GGA-PBEsol run on orthorhombic MoN6Ta2W3 (space group Amm2), +1.5% [010] uniaxial strain finished: density of states N(E) averaged over approximately E_F ± 0.4 eV = 0.456 states/eV per atom
PBE+D3(BJ) run on orthorhombic copper aluminum telluride (space group Amm2) finished: atomic volume = 24 Å3/atom
HSE run on rutile-type ZrO2 (space group P42/mnm) finished: theoretical minimum direct band gap = 5.321 eV [lab value: ZrO2 (monoclinic, P21/c): smallest direct gap 5.3 eV (electron energy loss spectroscopy)]
PET-OMat-S (machine-learned potential) run on wurtzite zinc sulphide, [11-20], [1-100] shear strain component = +3.6% finished: energy relative to the unstrained structure = 2.769 meV/atom, shearing stress = 1.208 GPa
r²SCAN run on HfS8Sn3, free-standing 2D crystal finished: electron effective mass = 0.34 mₑ
GGA-PBEsol run on delafossite cuprous aluminate (space group R-3m), +1.6% equibiaxial strain in (0001) finished: cell length a = 2.896 Å, lattice constant c = 16.84 Å, mass density = 4.989 g/cm^3, mean nearest-neighbor separation = 1.871 Å, shortest Al nearest-neighbour distance = 1.925 Å, longest Al bond length in the first coordination shell = 1.925 Å [lab value: unstrained CuAlO2 (delafossite, R-3m): a = 2.858, c = 16.958 Å, density 5.06 g/cm³]
LDA run on orthorhombic tungsten triselenide (space group Cmcm) finished: atomic volume = 30 Å3/atom
GGA-PBEsol run on tetragonal BInN2 (space group P-4m2) (remark: without LO-TO splitting) finished: highest-frequency Γ mode without LO–TO splitting = 881 cm^-1
GGA-PBE run on rhombohedral AlAsInSb (space group R3m), under 2 GPa finished: atomic volume = 29 Å3/atom
GGA-PBE run on tetragonal CuSi2Zr (space group P4/nmm), -1% equibiaxial strain in (001) finished: theoretical band gap E_g = 0.0 eV
GGA-PBE run on monoclinic Hf2O8VW (space group C2/m), -2% equibiaxial strain in (001) finished: longest W bond length in the first coordination shell = 1.999 Å, perpendicular strain ε_⊥ along the (001) normal = 2.424 %
GGA-PBEsol run on trigonal HfN6Nb2Ti3 (space group P3m1), under 4 GPa finished: density of states N(E) averaged over approximately E_F ± 0.4 eV = 0.411 states/eV per atom
PET-MAD-S 1.6 (machine-learned potential) run on trigonal B2NP (space group P3m1), biaxially strained by +2% in the (11-20) plane, cell otherwise fixed finished: energy relative to the unstrained structure = 12.14 meV/atom, average in-plane stress (tensile positive) = 10.71 GPa
MACE-MPA-0 (machine-learned potential) run on InIO3 (space group P63) finished: atomic volume = 15 Å3/atom
PET-OMAD-S (machine-learned potential) run on monoclinic Mo2NbW (space group Pm) (remark: without LO-TO splitting) finished: highest-frequency Γ mode without LO–TO splitting = 258 cm^-1
bond-order (force field) run on ZB gallium(III) arsenide (remark: without LO-TO splitting) finished: highest-frequency Γ mode without LO–TO splitting = 305 cm^-1 [lab value: highest zone-centre phonon 269 cm⁻¹ (far-infrared ellipsometry)]
HSE run on Hf2SSe4Te3Zr2, free-standing 2D crystal, ε = +2% along the shortest lattice translation, zero transverse strain (remark: doubtful: the step to a band edge, which was taken from another method's bands, may not hold here) finished: electron affinity χ = 5.0 eV
GGA-PBE run on Al4SbAs2P (space group P-42m) finished: electron effective mass = 0.17 mₑ
PBE+D3(BJ) run on monoclinic CrMoO5S (space group Pm), -0.5% equibiaxial strain in (001) finished: cell length a = 4.271 Å, lattice constant b = 6.164 Å, lattice constant c = 5.576 Å, mass density = 3.166 g/cm^3, mean nearest-neighbor separation = 1.723 Å, shortest S nearest-neighbour distance = 1.998 Å
SevenNet-0 (machine-learned potential) run on La3FeAl2O9 (space group P4/mmm), -1% biaxial strain in the (110) plane finished: energy relative to the unstrained structure = 2.548 meV/atom, average in-plane stress (tensile positive) = -3.596 GPa
GGA-PBEsol run on orthorhombic Hf2O8TiW (space group Pmmm), +2.4% [100] uniaxial strain finished: density of states N(E) averaged over approximately E_F ± 0.4 eV = 0.394 states/eV per atom, spin polarisation near the Fermi level = 28.24 %, uniaxial stress σ (positive in tension) = 7.555 GPa
GGA-PBE run on HgPbSTe (space group R3m) finished: atomic volume = 36 Å3/atom
PBEsol+U run on tetragonal Ba3O9Ti2Zr (space group P4/mmm) finished: theoretical minimum direct band gap = 2.334 eV
GGA-PBE run on TlSe (space group P63/mmc), +1% biaxial strain in the (0001) plane, other dimensions held finished: density of states N(E) averaged over approximately E_F ± 0.2 eV = 0.560 states/eV per atom, mean Fermi velocity ⟨v_F⟩ = 5.289 10⁵ m/s, energy relative to the unstrained structure = 1.336 meV/atom, average in-plane stress (tensile positive) = 0.573 GPa